Simulation summary

[AM05] Ag₂ZnSiTe₄ in No. 82: calculated band gap = 0.63 eV
[HSE06] CdZnSe₂ in No. 160, -1% biaxial strain in the (0001) plane: calculated band gap = 1.69 eV [lab value: unstrained CdZnSe2 (alloy, F-43m): band gap = 2.1 eV (experimental value quoted from Adachi's 2009 compilation)]
[HSE06] CdMg5S4Te2 in P3m1: calculated band gap = 1.98 eV
[HLE17] Mg₃ZnO₄ in No. 12: calculated band gap = 4.35 eV
[PBEsol] HfPb₂GeO₈ in No. 44: calculated band gap = 0.23 eV
[SCAN0] GaAlN2 in P4/nmm, at 5 GPa: calculated band gap = 4.68 eV
[revPBE0] Mn₃ZnS₂Te₂ in No. 6: calculated band gap = 2.90 eV
[HSEsol] NiBi2 in C2/m, at 0.5 GPa: calculated band gap = 0.00 eV